Calculated properties

Formula; Space group; System; Functional; Remark; Result; lab value
Cs3NbAl2Si3; P-62m; -; optB88-vdW; -; electronic density of states near the Fermi level (within about 0.2 eV) 0.829 states/eV per atom; -
CaPbF4; P4/nmm, no. 129; -; PET-MAD-S 1.6+D3(BJ) (machine-learned potential); -; volume 15.3 Å3/atom; -
BiGaO3; Pm-3m; -; SevenNet-l3i5 (machine-learned potential); -; volume 11.8 Å3/atom; -
β-iron monoboride; -; -0.75% biaxial strain in the (001) plane; PBEsol; -; magnetic moment 0.58 μB per atom; FeB (Pnma): net moment = 0.55 μB/atom (from magnetic isotherms, on a polycrystal)
half-Heusler lithium zinc phosphide; -; +1% uniaxial strain along [001]; HSE06@PBE; -; computed minimum direct energy gap 2.617 eV; -
silver telluride (Ag2Te); I4/mmm, no. 139; -; PBEsol; -; volume 23.9 Å3/atom; Ag2Te (P21/c): volume = 22.58 Å³/atom (295 K, diffraction)
Sn3SiO8; Immm, no. 71; -; revPBE; -; lowest zone-center optical phonon frequency (negative if imaginary) 96.08 1/cm; -
aluminum arsenide (AlAs); -; +2.4% uniaxial strain along [001]; GFN1-xTB (tight binding); -; volume 21.8 Å3/atom; unstrained AlAs (F-43m): volume = 22.67 Å³/atom (diffraction)
BaCaTi2O6; Imm2; -; PBEsol; -; electron band mass 0.89 m_0; -
Ba2HfZrO6; P4/mmm, no. 123; -; PBE0@PBE; -; computed minimum direct energy gap 6.093 eV; -
CdZn7S6Te2; P3m1; -; PBEsol; -; formation energy per atom -0.63 eV per atom; -
zirconium silicate (ZrSiO4); Cm, no. 8; -; PBEsol; -; formation energy per atom -3.06 eV per atom; ZrSiO4 (tetragonal, I41/amd): formation enthalpy = -486.4 kcal/mol (298 K)
HLuO2; Pmn21, no. 31; -; PBE0@PBE; -; computed minimum direct energy gap 7.254 eV; -
Sr3Sn2O7; I4/mmm; -; SevenNet-l3i5 (machine-learned potential); -; volume 14.7 Å3/atom; Sr3Sn2O7 (Cmcm): volume = 14.12 Å³/atom (diffraction)
antiperovskite Ni3CdN; -; -; r2SCAN; -; volume 11.2 Å3/atom; volume = 11.40 Å³/atom (diffraction)
W2SSe3; P3m1, no. 156; -; PBE0@PBE; -; computed minimum direct energy gap 2.228 eV; -
RuPt; P-6m2, no. 187; -3% biaxial strain in the (11-20) plane; optB88-vdW; -; "electronic density of states near the Fermi level (within about 0.2 eV) 1.326 states/eV per atom; mean Fermi speed 3.626 10⁵ m/s; energy relative to the unstrained structure 31.33 meV/atom; average in-plane normal stress (+ tensile, − compressive) -10.40 GPa"; -
Sr2Cu3InO7; Pmmm, no. 47; +2% uniaxial strain along [001], other dimensions held; PBE; -; "electronic density of states near the Fermi level (within about 0.4 eV) 0.259 states/eV per atom; energy relative to the unstrained structure 2.402 meV/atom; axial stress under uniaxial loading (tensile positive) 2.957 GPa"; -
RuNiBi2; P-3m1, no. 164; +1.6% biaxial strain in the (0001) plane, other dimensions held; PBEsol; -; electronic density of states near the Fermi level (within about 0.2 eV) 0.785 states/eV per atom; -
Pt3Ga7; Im-3m, no. 229; -; PW91; doubtful: it includes the strain energy of another functional's geometry; formation energy per atom -0.49 eV per atom; -
TiMoN2; R-3m, no. 166; -; PET-OMAD-S (machine-learned potential); -; "C44 182.6 GPa; isotropic Poisson ratio (VRH) 0.324; longitudinal wave velocity of the polycrystalline aggregate 7.790 km/s; transverse elastic wave velocity in the polycrystal 3.971 km/s; θ_D from elastic constants 624.3 K"; -
rock-salt hafnium nitride; -; at 8 GPa; PBE; -; "electronic density of states near the Fermi level (within about 0.2 eV) 0.303 states/eV per atom; mean Fermi speed 10.91 10⁵ m/s"; -
CdZn5O6; Cm, no. 8; +2.4% biaxial strain in the (100) plane, other dimensions held; LDA; -; computed energy band gap 0.30 eV; -
Zr4CdSnC2; P-6m2; -; PBE; -; volume 18.3 Å3/atom; -